crystal	symmetry	functional	volume [Å³/atom]	experiment
Li$_{3}$Pd$_{2}$Tl	P4/mmm, #123	PBE	16	-
CaZnSi	F-43m, #216	HSE06	23	-
Li$_{2}$BeF$_{4}$ (lithium tetrafluoroberyllate)	Pnma, #62	r2SCAN+rVV10	9	Li2BeF4 (R-3): volume 10.82 Å³/atom (diffraction)
Rb$_{2}$HgO$_{2}$	I4/mmm, #139	r2SCAN	24	volume 24.20 Å³/atom (diffraction)
Ca$_{3}$Cu$_{2}$O$_{5}$	Immm, #71	rev-vdW-DF2	12	-
Rb$_{2}$HgTe$_{2}$	Ibam, #72	r2SCAN+rVV10	41	-
ordered Mg$_{0.5}$Zn$_{0.5}$O	R-3m, #166	r2SCAN	10	-
K2PtH6	Fm-3m	r2SCAN	15	-